BaRuTeO6 in P312 by LDA -> largest local magnetic moment (spin contribution) 1.394 Bohr magnetons
Heusler NbRu2Al, gallium substituting for aluminum (GaAl), on 1 of 8 sublattice sites by GGA-PBEsol -> energy of substitution 0.53 eV
GaAl2N2P(11-20) in P3m1, 10.0 Å thick layer by HISS -> calculated minimum vertical band gap 1.568 eV
Ca4Po3Te in Pm-3m by PET-MAD-S 1.6 (machine-learned potential) -> speed of sound (shear waves, polycrystal) 2.158 km s⁻¹, θ_D^el 219.4 K
SnPtO4(110) in I4_1md, 11.6 Å thick layer by LDA -> E_vac − E_CBM 6.80 eV
Co4V2Si3Ge in Amm2 by GGA-PBEsol (remark: doubtful) -> density of electronic states g(E) within roughly 0.4 eV on either side of the Fermi level 0.882 states/eV per atom
Ti3TaN in Pm-3m by GGA-PBEsol -> V/N 14.1 Å3/atom
La4YSe5 in I4/m by r2SCAN+SOC -> density of electronic states g(E) within roughly 0.2 eV on either side of the Fermi level 0.549 states/eV per atom
TaRuSi(010) in Pnma, 7.7 Å thick layer by optB88-vdW (remark: doubtful: it includes the strain energy of another functional's geometry) -> γ_surf 2.97 J/m^2
CdHgSe2(010) in Cm, 4.3 Å thick layer by rev-vdW-DF2 -> E_vac − E_CBM 3.98 eV
CaPdAl2Ge in Fmm2 by LAK -> density of electronic states g(E) within roughly 0.4 eV on either side of the Fermi level 0.221 states/eV per atom
SbSeCl in R-3m, 2D form, 5-layer by PBEsol+D3(BJ) -> conduction-band effective mass 0.18 m_0
Mg3Ga(111) in Pm-3m, 10.0 Å thick layer by r2SCAN+SOC -> work function Φ 3.85 eV
NbAu4(110) in I4/m, 13.5 Å thick layer by PBEsol+DMFT -> maximum dynamically screened moment of a d shell in the paramagnetic state 0.386 Bohr magnetons, largest equal-time local magnetic moment of any d shell 1.870 Bohr magnetons, quasiparticle mass enhancement 1.199
Ge2SSe in Pmc21, sheet, 3 layers by rev-vdW-DF2 -> calculated bandgap 0.93 eV; vs experiment: bulk Ge2SSe (alloy, Pnma): band gap 1.38 eV (polarised absorption and photoreflectance)
MnPt3O8, neutral missing oxygen atom (VO) (next to 1 Mn and 2 Pt) in a sheet, supercell of 36 atoms by r2SCAN+rVV10 (remark: not the ground state) -> ionization energy 7.42 eV
AgGaO2 in Pna21, S substituting for O (3-fold site), 1 in 16 by LDA -> calculated ε(lowest unoccupied) − ε(highest occupied) 0.000 eV
In4GaAlSb6 in Pmm2, lead substituting for indium (PbIn) (site 2 of 4), on 1 of 8 sublattice sites by r2SCAN+rVV10 -> energy of substitution 0.28 eV
Ti3Co4Cu in R-3m, neutral copper on the titanium site (CuTi) (8-fold site), 32-atom simulation cell, with respect to the elemental phases by mBEEF (remark: doubtful: it includes the strain energy of another functional's geometry) -> E_f 1.05 eV
V3Al in Pm-3n by r²SCAN -> density of electronic states g(E) within roughly 0.4 eV on either side of the Fermi level 1.432 states/eV per atom
La2Au4AgGe3 in P-4m2, neutral Ag-on-Au antisite (site 3 of 3), 30-atom cell, from the pure elements by HSE (remark: doubtful: it includes the strain energy of another functional's geometry) -> E_f 0.66 eV
Ga2AlBAs4 in Cm by PET-OMat-S (machine-learned potential) -> frequency of the lowest Γ-point optical mode (negative values denote imaginary frequencies) 68.74 cm^-1
LaIrAl(010) in Pnma, 6.4 Å thick layer by r²SCAN -> γ_surf 1.25 J/m^2
W2CoPt5 in Amm2 by LAK (remark: doubtful: it includes the strain energy of another functional's geometry) -> formation energy from the elements -0.06 eV atom⁻¹
LaTeO4F in C2/m by r²SCAN -> calculated bandgap 3.77 eV
In2Ga2AsSb3 in P3m1, (11-20) surface, 11.0 Å film by HSE -> calculated bandgap 1.13 eV
Zr2VMnGe2 in P-4m2, (001) surface, 7.1 Å film by r²SCAN (remark: doubtful: it includes the strain energy of another functional's geometry) -> γ_surf 1.99 J/m^2
thallium metaphosphate in P2_1/c by r²SCAN -> V/N 16.4 Å3/atom
cuprite cuprous oxide, ruthenium substituting for copper (RuCu), on 1 of 16 sublattice sites by r2SCAN+SOC -> net magnetic moment of the simulation cell (spin only) 2.98 Bohr magnetons, largest local magnetic moment (spin contribution) 1.884 Bohr magnetons, maximum absolute site-resolved orbital moment m_orb 0.094 Bohr magnetons
LaRhGe in I41md, (110) surface, 6.1 Å film by r2SCAN+SOC -> work function Φ 2.37 eV
magnesium sesquicarbide in Pnnm, molybdenum substituting for magnesium (MoMg), on 1 of 16 sublattice sites by HSE (remark: doubtful: the cell isn't fully relaxed) -> calculated width of the largest electronic gap close to E_F 1.190 eV, calculated ε(lowest unoccupied) − ε(highest occupied) 1.190 eV
Co6BGe2 in P-62m by PBEsol+DMFT -> maximum dynamically screened moment of a d shell in the paramagnetic state 0.467 Bohr magnetons, largest equal-time local magnetic moment of any d shell 1.470 Bohr magnetons, quasiparticle mass enhancement 1.796